First-principles data

compound  space group  case  method  remark  result  experiment
orthorhombic Ag2CoPt3Sc2  Fmmm  -  r2SCAN meta-GGA  -  formation energy per atom -0.63 eV per atom  -
Pb3C2Ge  Imm2  -  r2SCAN meta-GGA  -  lowest optical phonon frequency at Γ (imaginary shown as negative) 45.78 cm-1  -
Pt3Au  Cmmm  -  r2SCAN meta-GGA  -  ρ(300 K) 9.9 μΩ cm  -
trigonal AlIn5P4Sb2  P3m1  uniaxial [1-100] strain of +1.5%, laterally clamped  GAM  -  strain energy 1.421 meV atom⁻¹; uniaxial stress (tension positive) 1.155 GPa  -
rhombohedral CdS2Te3Zn4  R3m  (10-10) plane strained biaxially by +1.6%, remaining dimensions unchanged  HSE06 hybrid DFT  -  mean nearest-neighbour distance 2.512 Å; minimum distance from S to its nearest neighbors 2.362 Å; largest S–ligand distance in the first coordination shell 2.598 Å  -
rhombohedral BGa3P4  R3m  ε_[0001] = +2%, uniaxial  GGA-PBEsol  doubtful  ε(0) 12.3  -
GaNbO4  C2/m  -  SevenNet-l3i5 (machine-learned potential)  -  cell volume per atom 13.0 Å3/atom  GaNbO4 (C2): volume 12.59 Å³/atom (diffraction)
orthorhombic IrRhRuW  Pmmm  -  SevenNet-0 (machine-learned potential)  without LO-TO splitting  highest-frequency Γ mode without LO–TO splitting 153 cm-1  -